Sr2ZnO3 (space group Immm, orthorhombic); the study of doping limits (r2SCAN, against HSE06's band edges); p-type doping limit above the VBM: 0.38 eV; n-type doping limit (E_CBM − EF): 0.02 eV
BaLa2GeSe2 (space group Pmma, orthorhombic); r2SCAN+rVV10; shear modulus μ: 32 GPa; E: 81 GPa
Sc3SiSe2 (space group C2/c, monoclinic); r²SCAN; enthalpy of formation: -1.5 eV/atom
K3CuF6 (space group Ia-3, cubic); r²SCAN; B0: 37 GPa
CsC6 (space group R-3m, rhombohedral); r²SCAN; crystal elongation from the Wulff construction: 1; percentage area of the main crystallographic form in the equilibrium habit: 86 %; average surface energy γ_avg of the Wulff particle: 0.26 J m⁻²
Ba7CuFe8As16O44 (space group Pm, monoclinic); HSE06 (remark: the magnetic order is undecided); net magnetization: 0.0 Bohr magnetons per atom
Zn3IO5F3 (space group Cmmm); r2SCAN+rVV10; enthalpy of formation: -1.5 eV/atom
Cu7Ga8Se16 (space group P-4, tetragonal); r2SCAN+rVV10; shear modulus μ: 29 GPa; E: 75 GPa
PrCdPSe (space group P3m1, trigonal); r2SCAN+rVV10; enthalpy of formation: -1.2 eV/atom
BaSrCu4Te4 (space group P21/m); r²SCAN; calculated density: 6.51 g/cm^3; energy relative to the most stable decomposition products: 48 meV per atom; cohesive energy: 3.68 eV/atom
LiMgNiScO4 (space group P4/mmm); r2SCAN+U; B0: 178 GPa
NaCaVO4 (space group Cmcm, orthorhombic); r²SCAN; calculated density: 3.05 g/cm^3; energy relative to the most stable decomposition products: 13 meV per atom; cohesive energy: 5.59 eV/atom
ZnAl2GeAs4 (space group I-42m, tetragonal); r²SCAN; B0: 73 GPa
(30-31) CaCu5-type ThCo5 surface; r²SCAN; surface energy σ: 1.8 J m⁻²
NaLiCaI4 (space group Pnma); PBEsol ΔSCF, scaled to measurement; estimated lowest 4f→5d absorption energy of Ce³⁺: 3.45 eV
(211) Ca3B2N4 surface (space group I2_13, cubic); r²SCAN (remark: may be polar); surface energy σ: 1.1 J m⁻²
(001) Zr2SiAsSe2 surface (space group P2_1/m, monoclinic); RPBE; DFT-RPBE CO adsorption energy: -0.09 eV
Pb3TiO5 (space group Pmc2_1, orthorhombic); G0W0 from r2SCAN (with r2SCAN's spin-orbit coupling added); calculated min. direct gap (G0W0, incl. SOC): 3.72 eV; calculated direct QP gap minus fundamental QP gap (G_0W_0, SOC included): 0.43 eV
delafossite CuAlO2 (space group R-3m, rhombohedral); r²SCAN; calculated density: 5.14 g/cm^3; energy relative to the most stable decomposition products: -27 meV per atom; cohesive energy: 5.58 eV/atom [expt.: density = 5.104 g/cm³ (rhombohedral, X-ray)]
(112) HfNiP surface (space group Pnma, orthorhombic), spin-paired calculation; r²SCAN; workfunction: 4.2 eV
(10-11) hexagonal Ga2S3 surface; r²SCAN; surface energy σ: 0.6 J m⁻²
Nb5Se2S2 (space group P42/n); r²SCAN; volume: 18 A^3/atom
beta-Cd3TeO6; HSE06; calculated Eg: 2.4 eV
NaMgScGe2Se6 (space group P312, trigonal); HSE06; calculated Eg^dir: 2.47 eV; calculated band-gap energy (incl. SOC): 2.36 eV
OsSeS (space group Pca2_1, orthorhombic); the study of doping limits (r2SCAN, against HSE06's band edges); p-type doping limit above the VBM: -0.38 eV; n-type doping limit (E_CBM − EF): -1.58 eV
(001) Y2Sc2SnSiO surface (space group P4/nmm, tetragonal); RPBE; ΔE_N (RPBE): -3.12 eV
Fe9Al (space group P4/nmm, tetragonal); r²SCAN (remark: the magnetic order is undecided); net magnetization: 0.0 Bohr magnetons per atom
Rb2CrSe3 (space group C2/m); r2SCAN+rVV10; volume: 33 A^3/atom
MgSi4C3N2 (space group I-4m2, tetragonal); r2SCAN+rVV10; B0: 214 GPa
K2PdTe2 (space group Immm, orthorhombic); r2SCAN+rVV10; enthalpy of formation: -0.9 eV/atom
Cu3P4S3I3 (space group Pnma, orthorhombic); r2SCAN+rVV10; net magnetization: 0.0 Bohr magnetons per atom
anatase-type ZrO2 (space group I4_1/amd, tetragonal), compare: structure; LDA against the same structure relaxed again; total energy in the local density approximation minus that of the lower structure in the attempt's report: 83 meV per atom